Simulation summary

hybrid DFT (HSE06) run on CuPtF6 (R-3) finished: largest on-site spin moment = 0.872 Bohr magnetons
HISS run on cubic Rb₂NaCrF₆(110) (Fm3̄m), 5.9 Å slab finished: largest on-site spin moment = 2.547 Bohr magnetons
PBEsol+U run on K2UBr6 (Fm-3m) finished: largest on-site spin moment = 2.118 Bohr magnetons
DFT-PBEsol run on CrAlF6 (R-3) finished: largest on-site spin moment = 2.502 Bohr magnetons
r2SCANh run on trigonal Ga₂B₄As₃Sb₃ (P3m1), neutral missing As atom (v_As) (next to 1 B), 36-atom simulation cell finished: largest on-site spin moment = 0.318 Bohr magnetons
TM run on monoclinic ZrVTe₄ (P2/m), nanosheet, 1-layer finished: largest on-site spin moment = 1.502 Bohr magnetons
MS0 run on trigonal Sr₃VSi₂O₈ (P3̄m1) finished: largest on-site spin moment = 2.612 Bohr magnetons
DFT-PBEsol run on CeCrS3 (Pnma), (010) surface, 7.4 Å film finished: largest on-site spin moment = 2.720 Bohr magnetons, DOS near EF (about ±0.2 eV) = 1.516 states/eV per atom, electron spin polarization in an energy window around EF = 75.92 %
DFT-PBEsol run on monoclinic Li₂UTe₃ (C2/m) finished: largest on-site spin moment = 2.019 Bohr magnetons
DFT-PBEsol run on trigonal RbMnVBr₆(112̄0) (P312), 6.7 Å slab finished: largest on-site spin moment = 4.295 Bohr magnetons
optB86b-vdW run on scheelite-type strontium molybdate, substitutional H impurity at the O site (H_O), with 12.5% hydrogen (remark: doubtful: differences from other cells or methods may come from unequal k-meshes, smearings or other settings) finished: largest on-site spin moment = 0.681 Bohr magnetons
vdW-DF2 run on KOsOCl4 (C2/m), sheet, 2 layers (remark: doubtful) finished: largest on-site spin moment = 0.000 Bohr magnetons
hybrid DFT (HSE06) run on Mn3N2 (I4/mmm) finished: largest on-site spin moment = 3.491 Bohr magnetons; vs experiment: ordered moment 3.4 μB (for Mn, 11 K, neutron powder diffraction)
r2SCAN+rVV10 run on rhombohedral SrMnF₆(112̄0) (R3̄m), 3.6 Å slab finished: largest on-site spin moment = 2.574 Bohr magnetons
hybrid DFT (HSE06) run on CaRuO3 (Pnma), (001) surface, 7.9 Å film (remark: doubtful: the result may have an error that comes from the set-up or the analysis) finished: largest on-site spin moment = 1.242 Bohr magnetons
hybrid DFT (HSE06) run on NiSnO3 (R-3), (0001) surface, 9.2 Å film finished: largest on-site spin moment = 1.725 Bohr magnetons